Computed values

formula; symmetry; case; functional; remark; result; measured
ZnCd3Se4; Pmm2; point defect Mg_{Zn}, on 1 of 4 sublattice sites; DFT (PBEsol); -; "calculated largest gap near EF 0.670 eV; calculated HOMO-LUMO energy gap ΔEHL 0.670 eV"; -
tetragonal WO3; P4/ncc; -; DD-RSH-CAM; -; "calculated largest gap near EF 3.054 eV; calculated HOMO-LUMO energy gap ΔEHL 3.054 eV"; WO3 (P21/c): band gap 2.6 eV (bulk)
MgGeNb2O8; Cm; neutral point defect V_{O} (site 6 of 8), 36 atoms per supercell; hybrid DFT (HSE06); -; "calculated largest gap near EF 3.052 eV; calculated HOMO-LUMO energy gap ΔEHL 3.052 eV"; -
Na2KSbCl6; R3; neutral point defect Cl_{i}, 30 atoms per supercell; hybrid DFT (HSE06); doubtful: the run may have ended in a false, metastable or unconverged electronic or spin state; "calculated largest gap near EF 3.363 eV; calculated HOMO-LUMO energy gap ΔEHL 0.000 eV; M_tot per cell 0.000 Bohr magnetons; largest on-site spin moment 0.000 Bohr magnetons"; -
SnCa2Te3; Immm; point defect Bi_{Sn}, doped with 11.1% bismuth; mBEEF; -; "calculated largest gap near EF 0.934 eV; calculated HOMO-LUMO energy gap ΔEHL 0.000 eV"; -
hexagonal CdCsBr3; -; -; hybrid DFT (HSE06); -; "calculated largest gap near EF 4.158 eV; calculated HOMO-LUMO energy gap ΔEHL 4.158 eV"; optical gap 4.1 eV (experimental value quoted from earlier work)
delafossite AlCuO2; R-3m; -; hybrid DFT (HSE06); -; "calculated largest gap near EF 3.598 eV; calculated HOMO-LUMO energy gap ΔEHL 3.598 eV"; -
anatase TiO2; -; point defect Pd_{Ti}, doped with 5.56% palladium; HISS; -; "calculated largest gap near EF 4.180 eV; calculated HOMO-LUMO energy gap ΔEHL 4.180 eV"; undoped TiO2 (anatase, I41/amd): band gap 3.3 eV (powder, UV-vis diffuse reflectance)